rhombohedral LaFeO3 (space group R-3c, no. 167), at 5 GPa
functional: DFT (r2SCAN)
cell volume per atom: 12 Å^3/atom
lab value: LaFeO3 (Pnma) at ambient pressure: volume = 12.14 Å³/atom (275 K, diffraction)

WMo2Al (space group Ama2, no. 40)
functional: DFT (r2SCAN)
electron-phonon interaction constant lambda: 0.385
electron mean free path at room temperature: 6.069 nm

CdHg2ZnS4 (space group Cm, no. 8)
functional: DFT (r2SCAN)
D_calc: 6.095 g/cc
average nearest-neighbor distance: 2.442 Å
unit-cell parameter a: 13.58 Å
unit cell dimension b: 4.064 Å
cell length c: 7.084 Å
conventional-cell β: 99.69 °

Hf2PdSi2 (space group Immm, no. 71), at 3 GPa
functional: PET-OMat-S (machine-learned potential)
cell volume per atom: 16 Å^3/atom